Q: What does PET-OMAD-S (machine-learned potential) give for dicadmium stannate [C2/m, No. 12]?
A: The elastic Debye temperature is 288.0 K.

Task: estimate the MS1 result for GeSi2 [P3m1, No. 156] (uniaxially strained by -2.4% along [0001]).
Answer: volume 20.6 Å³ per atom

Task: estimate the PBEsol+DMFT result for palladium monotelluride [Cmcm, No. 63].
Answer: calculated band gap 0.00 eV
Measurements on PdTe (P63/mmc) find a band gap of 0 eV (a metal, no gap).

Q: What does r²SCAN give for Ag2VPO6 [C2/m, No. 12] (biaxial ε_∥ = +1%, (010) plane)?
A: The calculated band gap is 2.06 eV.

Q: What does PET-OMat-S (machine-learned potential) give for ordered Sc2Hf0.5Zr0.5N2 [C2/m, No. 12]?
A: The shear modulus (Hill average) is 92.82 GPa, the Young's modulus (Hill average) is 229.6 GPa, the highest zone-centre vibration of the computed cell is 507.9 cm⁻¹, the energy of mixing from Sc2ZrN2 and Sc2HfN2 in the Immm structure is 0.533 meV/atom, the Poisson's ratio (Hill average) is 0.237 and the longitudinal speed of sound in a polycrystal is 6.750 km/s.

Task: estimate the r²SCAN result for Ba2Bi2O5 [Ima2, No. 46].
Answer: lowest optical phonon at the zone centre (negative if imaginary) -101.8 cm⁻¹

Task: estimate the HSE06 result for geikielite (magnesium titanium trioxide).
Answer: calculated band gap 5.34 eV
Measurements on it find a band gap of 3.7 eV (298 K).

Task: estimate the PBEsol result for InGa4AlNSb5 [Cm, No. 8].
Answer: density of states within about 0.4 eV of the Fermi level 0.163 states/eV per atom

Task: estimate the HSEsol result for TaTi2SiC4 [P3m1, No. 156] (uniaxially strained by -0.8% along [0001]).
Answer: density of states within about 0.2 eV of the Fermi level 0.198 states/eV per atom, energy relative to the unstrained cell 0.545 meV/atom and uniaxial stress, positive in tension -1.770 GPa

Q: What does PET-OMat-S (machine-learned potential) give for Pt3Au6ZnHg2 [Cmm2, No. 35] (biaxial ε_∥ = +1%, (100) plane)?
A: The volume is 17.7 Å³ per atom.

Task: estimate the PBEsol result for CsPbSbBr6 [P312].
Answer: bulk modulus 10 GPa

Task: estimate the HSE06 result for ordered Ca2NCl0.5I0.5 [R-3m, No. 166] (biaxial ε_∥ = -2.4%, (11-20) plane).
Answer: lowest optical phonon at the zone centre (negative if imaginary) 68.39 cm⁻¹

Task: estimate the HSE06 result for ordered AlAs0.8Sb0.2 [I-4, No. 82] (uniaxial [001] strain of +1.6%, laterally clamped).
Answer: calculated smallest direct gap 2.355 eV

Q: What does PBEsol give for NbFeNiIn [Imm2, No. 44]?
A: The volume is 14.3 Å³ per atom.

Q: What does HSE06 give for WOF3 [Cmcm, No. 63] (remark: doubtful: it includes the strain energy of another functional's geometry)?
A: The formation energy is -2.44 eV per atom.

Task: estimate the LAK result for BaCu2GeS3Se [P1, No. 1] (remark: doubtful: it includes the strain energy of another functional's geometry).
Answer: formation energy -0.94 eV per atom

Q: What does rev-vdW-DF2 give for cadmium dichloride [P-3m1, No. 164]?
A: The volume is 25.1 Å³ per atom.
When CdCl2 (R-3m) is measured, the volume is 24.94 Å³/atom (diffraction).

Q: What does PET-OMat-S (machine-learned potential) give for Sc3ZrCu2 [P4/mmm, No. 123] (biaxial ε_∥ = +1.2%, (001) plane) (remark: without LO-TO splitting)?
A: The highest zone-center phonon is 210 cm⁻¹.

Task: estimate the SCAN result for TiWO5 [Amm2, No. 38].
Answer: density of states within about 0.2 eV of the Fermi level 0.094 states/eV per atom

Q: What does SOGGA give for Mg2Zn4Se5Te [P3, No. 143]?
A: The hole mass (harmonic mean over directions) is 0.309 m_e.

Task: estimate the HSE06 result for Ta5Re [P4/mmm, No. 123].
Answer: volume 17.4 Å³ per atom

Task: estimate the r²SCAN result for K2Pd2PtTe4 [C2/m, No. 12].
Answer: electron effective mass 0.48 electron masses

Task: estimate the Stillinger-Weber (force field) result for Hg7Se6Te [R3m, No. 160] (at a pressure of 1 GPa) (remark: without LO-TO splitting).
Answer: highest zone-center phonon 218 cm⁻¹

Task: estimate the PBEsol result for YNi3Au2 [P6/mmm, No. 191].
Answer: bulk modulus 159 GPa

Q: What does r²SCAN+rVV10 give for MgHfIrGa [F-43m, No. 216]?
A: The volume is 16.0 Å³ per atom.

Q: What does rVV10 give for MnC2N2S2 [P-1, No. 2]?
A: The volume is 17.6 Å³ per atom.
When MnC2N2S2 (C2/m) is measured, the volume is 18.02 Å³/atom (2 K, diffraction).

Q: What does PBEsol give for MnGe [P6/mmm]?
A: The volume is 14.5 Å³ per atom.

Q: What does LAK give for Sn2Sb2Te3Se2 [Cm] (remark: doubtful: it includes the strain energy of another functional's geometry)?
A: The formation energy is -0.09 eV per atom.

Q: What does HSE06+D3 give for elemental nitrogen [P63/mmc, No. 194] (at a pressure of 0.5 GPa)?
A: The lowest optical phonon at the zone centre (negative if imaginary) is -46.36 cm⁻¹.

Q: What does SevenNet-l3i5 (machine-learned potential) give for Cu3AsTe2Se2 [C2, No. 5] (uniaxially strained by +3% along [001])?
A: The lowest optical phonon at the zone centre (negative if imaginary) is 45.27 cm⁻¹.

Q: What does SCAN give for Y3Cu2Al [P4/mmm, No. 123]?
A: The density of states within about 0.2 eV of the Fermi level is 0.572 states/eV per atom.

Task: estimate the HSE12s result for Cs2Hg3Zr2S8 [P-1, No. 2].
Answer: volume 31.1 Å³ per atom